DFT results

Within GGA-PBEsol, Pb4STe3 [P4/mmm] (+1% uniaxial strain along [001]) (remark: doubtful: the gap is so narrow that the bands may be crossed or inverted) is found to have a calculated min. direct gap of 0.085 eV. Within HSE, Pb3Hg4Se2Te5 [R3m] is found to have a calculated min. direct gap of 0.651 eV. Within GW (G0W0 from r2SCAN), scandium niobium oxide (ScNbO<sub>4</sub>) [#65] (+1.6% uniaxial strain along [100], other dimensions held) is found to have a calculated min. direct gap of 3.646 eV. When unstrained ScNbO4 (monoclinic wolframite-type, P2/c) is measured, the band gap is 4.8 eV (powder, UV-vis diffuse reflectance). InSc2Al4N7 [R3m] (+2% biaxial strain in the (0001) plane, other dimensions held) was studied in GGA-PBEsol, where its calculated min. direct gap equals 1.515 eV.